DFT results

Ga7AlAs8 [Cm], +1% biaxial strain in the (100) plane; HSE06@PBE; computed smallest direct gap 0.745 eV
KSrCO3F [P-6m2], +4.5% uniaxial strain along [0001], other dimensions held; HSE06@PBE; computed smallest direct gap 5.813 eV [measured: unstrained KSrCO3F (P-6m2): optical gap 6.36 eV (single crystal, UV transmission cut-off wavelength)]
strontium lanthanum gallate [I4mm], +1.5% biaxial strain in the (110) plane; DFT (PBEsol); computed smallest direct gap 3.383 eV
K3ClBr2 [P-6m2]; DFT (PBE); computed smallest direct gap 4.499 eV
SnF2Br2 [Cmmm]; hybrid DFT (HSE06); computed smallest direct gap 2.471 eV
B1 caesium chloride; DFT (PBEsol); computed smallest direct gap 4.926 eV [measured: CsCl (CsCl type, Pm-3m): band gap 8.3 eV (mostly low-temperature values)]
WPBr, sheet; DFT (PBE); computed smallest direct gap 0.372 eV
InYN2 [R3m]; BLYP; computed smallest direct gap 0.731 eV
In3AlSbP3 [Pmm2]; hybrid DFT (HSE06); computed smallest direct gap 0.985 eV
cubic disilver oxide; DFT (LDA) (remark: doubtful: the gap is so narrow that the bands may be crossed or inverted); computed smallest direct gap 0.123 eV [measured: band gap 1.2 eV]
SiGe [Pmna], -2% biaxial strain in the (001) plane; hybrid DFT (HSE06); computed smallest direct gap 1.257 eV
Cd3SnS2Se2 [P3m1], on the lattice of Cd3ZnS2Se2; SCAN; computed smallest direct gap 1.431 eV